* rhombohedral ordered Sn0.125Si0.875 (R3, rhombohedral): DFT-PBE lowest Γ-point phonon frequency excluding acoustic modes (imaginary reported as negative) 94.18 cm-1
* tetragonal ordered Cd0.5Zn0.5O (P4/mmm, tetragonal), at 6 GPa: rev-vdW-DF2 average DOS within approximately ±0.2 eV of the Fermi level 0.075 states/eV per atom
* monoclinic AuInSn3 (Cc, monoclinic), +0.5% biaxial strain in the (100) plane: DFT-PBE average DOS within approximately ±0.2 eV of the Fermi level 0.441 states/eV per atom, avg. in-plane stress (+ = tension) 0.181 GPa
* CoNi4Si10 (Immm), +1% uniaxial strain along [001]: DFT-PBE maximum first-shell bond length around nickel 2.376 Å, avg. transverse strain εT -0.326 %
* tetragonal In5Bi3 (I4/mcm, tetragonal), at 4 GPa: DFT-r2SCAN relative volume variation -7.329 %
* orthorhombic Ti2NbVSi4 (Pmmm, orthorhombic): PBE+SOC average DOS within approximately ±0.2 eV of the Fermi level 0.591 states/eV per atom
* triclinic ordered ZnS0.25Se0.75 (P1, triclinic), Cm order with 42% unlike pairs: MACE-MPA-0+D3(BJ) (machine-learned potential) volume 22 Å^3/atom
* tetragonal hafnia: DFT-r2SCAN electron effective mass 0.78 m_e
* tetragonal Ba2Mn2Sb3Bi (I4mm, tetragonal), +3% biaxial strain in the (001) plane: DFT-PBE maximum local spin moment 3.867 μ_B, strain-induced change in total energy 11.55 meV atom⁻¹, avg. in-plane stress (+ = tension) 1.913 GPa
* trigonal ordered InAs0.5P0.5 (P3m1, trigonal): GFN1-xTB (tight binding) volume 27 Å^3/atom
* tetragonal NbZrSi2O8 (I-4m2, tetragonal), +3.6% uniaxial strain along [001], other dimensions held: DFT-PBE average DOS within approximately ±0.4 eV of the Fermi level 0.279 states/eV per atom
* monoclinic WNbMo2 (P2/m, monoclinic): DFT-PBEsol ⟨dNN⟩ (W site, 8-fold coordination) 2.740 Å
* orthorhombic silicon carbide (Ama2, orthorhombic): GFN1-xTB (tight binding) volume 12 Å^3/atom [measured: SiC (R3m): volume 10.33 Å³/atom (diffraction)]
* rhombohedral AsSb3STe5 (R3m, rhombohedral): MACE-MPA-0+D3(BJ) (machine-learned potential) lowest Γ-point phonon frequency excluding acoustic modes (imaginary reported as negative) 26.13 cm-1
* monoclinic antimony triselenide (C2/m, monoclinic): r2SCANh calculated lowest direct bandgap 1.280 eV [measured: Sb2Se3 (orthorhombic, Pnma): smallest direct gap 1.17 eV (298 K)]
* wurtzite CdTe (P63mc), +1.6% biaxial strain in the (0001) plane: SevenNet-l3i5+D3(BJ) (machine-learned potential) strain-induced change in total energy 3.405 meV atom⁻¹, avg. in-plane stress (+ = tension) 0.963 GPa
* orthorhombic Ba4Ni2Ga2O9 (Fmmm, orthorhombic): PBE+U maximum local spin moment 1.650 μ_B
* B4 magnesia: GW (G0W0 from PBE) calculated lowest direct bandgap 5.661 eV [measured: MgO (Fm-3m): band gap 7.8 eV]
* cubic Na2AuSn (F-43m, cubic): DFT-r2SCAN average DOS within approximately ±0.2 eV of the Fermi level 0.348 states/eV per atom, mean Fermi velocity ⟨vF⟩ 7.636 10⁵ m/s
* trigonal GaGe2SbS5 (P3m1, trigonal): HSEsol calculated lowest direct bandgap 0.811 eV
* tetragonal ordered Ge0.25Si0.75O2 (P-4, tetragonal), +1.5% biaxial strain in the (001) plane, other dimensions held: HSE06@PBE calculated E_gap 7.1 eV
* tetragonal strontium aluminum niobate (P4/mmm, tetragonal), -1.6% biaxial strain in the (001) plane: DFT (LDA) volume 11 Å^3/atom
* hexagonal hafnium mononitride (P63/mmc, hexagonal), at 10 GPa: DFT-PBEsol average DOS within approximately ±0.2 eV of the Fermi level 0.244 states/eV per atom
* KLaInTaO6 (P4mm): DFT-PBE (remark: doubtful) direction-averaged hole mass mh (harmonic mean) 1.721 m_e